HSE06@PBE run on ZrPtSi (F-43m), (110) surface, 10.7 Å film (remark: doubtful: the step to a band edge, which was taken from another method's bands, may not hold here) finished: theoretical E_g (direct) = 0.484 eV
PBEsol+U run on Cu2O (Pn-3m), (111) surface, 9.8 Å film finished: theoretical E_g (direct) = 0.825 eV; vs measured: bulk Cu2O (cuprite, Pn-3m): band gap = 2.2 eV
DFT (r2SCAN) run on ordered PbS0.5Se0.5 (10-10) surface (R-3m), 6.1 Å thick layer finished: theoretical E_g (direct) = 0.373 eV; vs measured: bulk PbS0.5Se0.5 (alloy, Fm-3m): band gap = 0.33 eV (300 K)
HSE06@PBE run on YLuCl6 (C2) finished: theoretical E_g (direct) = 6.311 eV
HSE06@PBE run on Sn4Se5S3 (Cm), sheet, 2 layers finished: theoretical E_g (direct) = 1.559 eV
DFT-PBEsol run on Ge2N2O (Cmc21) finished: theoretical E_g (direct) = 2.921 eV
hybrid DFT (HSE06) run on h-BN-type magnesium monoxide (0001) surface, 8.5 Å thick layer finished: theoretical E_g (direct) = 4.905 eV; vs measured: bulk MgO (Fm-3m): band gap = 7.7 eV (approximate)
DFT-PBEsol run on α-quartz silicon(IV) oxide finished: theoretical E_g (direct) = 6.031 eV; vs measured: SiO2 (P42/mnm): optical gap = 8.75 eV (single crystal, 290 K, optical absorption threshold)
r²SCAN+rVV10 run on dicalcium lead tetraoxide (Ca2PbO4) (Pbam) finished: theoretical E_g (direct) = 2.206 eV
HSE06@PBE run on PbSnO2 (P4mm), freestanding sheet, 2L finished: theoretical E_g (direct) = 2.078 eV
DFT-PBEsol run on ordered Mg0.4Cd0.2Zn0.4S (11-20) surface (R3m), 3.9 Å thick layer finished: theoretical E_g (direct) = 2.580 eV
hybrid DFT (HSE06) run on ordered Sn0.5Ge0.5O2 (100) surface (Cmmm), 6.5 Å thick layer finished: theoretical E_g (direct) = 2.678 eV
r²SCAN+rVV10 run on BiSbTe3 (P21/m), freestanding sheet, 2L finished: theoretical E_g (direct) = 0.629 eV
LAK run on ordered Ga0.5Al0.5As0.5Sb0.5 (11-20) surface (P3m1), 8.3 Å thick layer finished: theoretical E_g (direct) = 1.714 eV
hybrid DFT (HSE06) run on ordered Ta0.5Nb0.5N (Imm2) finished: theoretical E_g (direct) = 1.197 eV
hybrid DFT (HSE06) run on Sc2InN3, (001) slab, ~10 Å thick ({110} of the parent cubic lattice) finished: theoretical E_g (direct) = 1.610 eV
DFT (r2SCAN) run on GeSb2Se4 (R3m) (remark: doubtful) finished: theoretical E_g (direct) = 0.458 eV
hybrid DFT (HSE06) run on strontium cerium oxide (SrCeO3) (P3m1), (11-20) facet, 5.8 Å thick layer finished: theoretical E_g (direct) = 3.626 eV
DFT (r2SCAN) run on ordered WSe1.5S0.5 (Cm), freestanding sheet, 1L finished: theoretical E_g (direct) = 1.815 eV
DFT-PBE run on HfSnO4 (100) surface (P-421m), 7.3 Å thick layer finished: theoretical E_g (direct) = 2.296 eV
HSE06@PBE run on RbNaHI (110) surface (P4mm), 6.1 Å thick layer finished: theoretical E_g (direct) = 4.200 eV
DFT-PBE run on MoSeTe (P63mc), freestanding sheet, 2L finished: theoretical E_g (direct) = 0.844 eV
DFT-PBE run on InGaTe2 (R-3m), (11-20) surface, 4.2 Å film finished: theoretical E_g (direct) = 0.616 eV
hybrid DFT (HSE06) run on BiScSTe2 (R3m) finished: theoretical E_g (direct) = 0.937 eV